DFT (PBEsol) gives BeZnTeSe in P1 (remark: doubtful: it relaxed to a cell whose proportions differ from the given one's by over 8%) a maximum phonon frequency at Γ (simulation cell) of 478.8 cm^-1 and an energy relative to the composition-weighted average of BeZnTe2 and BeZnSe2 in their R3m forms of 35.34 meV atom⁻¹. GLLB-SC gives Be2SSe in P-4m2, No. 115 (+1.6% uniaxial strain along [110], other dimensions held) a calculated bandgap energy of 4.2 eV. rev-vdW-DF2 predicts that La6AsP2Sb3 in C2/m, No. 12 has a N(E) within ~0.4 eV of EF of 0.221 states/eV per atom and an energy relative to the composition-weighted average of La2AsSb and La2PSb in their R-3m forms of 1.145 meV atom⁻¹. MACE-MPA-0 (machine-learned potential) predicts that Mg5Cd3C4 in P-43m, No. 215 has a V/N of 15 Å³/atom. DFT (PBEsol) predicts that TiFe2In in Fm-3m has a total magnetic moment per atom of 0.2 Bohr magnetons per atom. mBEEF predicts that Cu2SiSe3 in Imm2 has a V/N of 21 Å³/atom. DFT (r2SCAN) gives Cd3Hg2Se2Te3 in R3m (remark: doubtful: the gap is so narrow that the bands may be crossed or inverted) a calculated bandgap energy of 0.1 eV. DFT (r2SCAN) gives L12 TiIr3 in Pm-3m, No. 221 (+2% biaxial strain in the (001) plane, other dimensions held) a mean nearest-neighbor separation of 2.750 Å, a d_min(Ti–first shell) of 2.750 Å and a longest Ti–neighbour distance in the first coordination sphere of 2.777 Å. DFT (PBEsol) predicts that ReNi8 in I4/mmm, No. 139 has a ΔEf of 0.0 eV atom⁻¹. vdW-DF-cx predicts that Zn2Mg2SeTe3 in R3m has an electron band mass of 0.12 m₀. DFT (r2SCAN) gives magnesium fluosilicate in R-3, No. 148 an electron band mass of 0.56 m₀. PET-OMAD-S (machine-learned potential) gives V3TaRu2 in P4/mmm a C44 of 88.28 GPa, a Voigt-Reuss-Hill Poisson ratio ν_VRH of 0.345, a polycrystalline P-wave velocity of 5.528 km s⁻¹, a transverse acoustic velocity vT in polycrystalline form of 2.691 km s⁻¹ and a Debye characteristic temperature from elastic data of 375.6 K. DFT (PBEsol) gives Sc2AgZn in Cmcm an electrical resistivity at 300 K of 38 uOhm cm. DFT (r2SCAN) gives HfVGe2 in Imm2, No. 44 a V/N of 18 Å³/atom. HISS+SOC gives Ba2AuP in Fm-3m, No. 225 (+0.75% biaxial strain in the (111) plane) a calculated direct band gap of 1.396 eV. hybrid DFT (HSE06) predicts that Zn2TiSnO6 in R3 (on the lattice of Zn2TiGeO6) has a calculated direct band gap of 5.034 eV. DFT (PBEsol) predicts that Mg3PbSe4 in I-42m has a V/N of 29 Å³/atom. DFT (PBEsol) predicts that WFe4 in I4/mmm, No. 139 has a total magnetic moment per atom of 1.7 Bohr magnetons per atom. HSE06+D3(BJ) predicts that VCdBr4 in C2/m, No. 12 has an electron band mass of 0.33 m₀. DFT (PBEsol) gives zirconium orthogermanate in I41/a, No. 88 (remark: without LO-TO splitting) a top zone-centre optical mode of 766 cm^-1. As measured, ZrGeO4 (I41/a) has a highest zone-centre phonon of 802 cm⁻¹ (powder, Raman spectroscopy). DFT (r2SCAN) gives rock-salt ZrN in Fm-3m (-0.8% biaxial strain in the (111) plane) a calculated bandgap energy of 0.0 eV. As measured, unstrained ZrN (NaCl type, Fm-3m) has a band gap of 0 eV (a metal, no gap). DFT (PBEsol) gives SrAl2Te4 in P4/nbm, No. 125 (-3% biaxial strain in the (110) plane, other dimensions held) a lowest q = 0 optical phonon frequency ν_opt (minus sign if imaginary) of 36.59 cm^-1. DFT-LDA predicts that Rh5Co in P4/mmm, No. 123 (at 1.5 GPa) has a total magnetic moment per atom of 0.1 Bohr magnetons per atom. DFT (r2SCAN) predicts that In5Al2P4As3 in R3m, No. 160 (+0.8% biaxial strain in the (0001) plane) has a V/N of 26 Å³/atom. DFT-LDA gives calcium metagermanate perovskite in Pnma, No. 62 a calculated bandgap energy of 2.2 eV. DFT (r2SCAN) gives CsKNa2S2 in P4mm an electron band mass of 0.32 m₀. rev-vdW-DF2 predicts that ε-InSe in P-6m2 has a V/N of 30 Å³/atom. DFT (PBEsol) gives BaPdO3 in C2/m a Debye characteristic temperature from elastic data of 296.0 K. r2SCAN-L gives TiAu4 in I4/m, No. 87 (+0.75% uniaxial strain along [100]) a N(E) within ~0.2 eV of EF of 0.731 states/eV per atom, a strain energy per atom of 0.212 meV atom⁻¹ and a σ (uniaxial, tension positive) of 0.527 GPa. DFT (PBEsol) gives In4NPSb2 in I-4, No. 82 a bulk modulus B0 of 63 GPa. DFT (PBEsol) predicts that Ca2LaLu in P4mm, No. 99 has a lowest q = 0 optical phonon frequency ν_opt (minus sign if imaginary) of 75.94 cm^-1. B1WC predicts that NbRhSn in F-43m has a calculated direct band gap of 1.704 eV.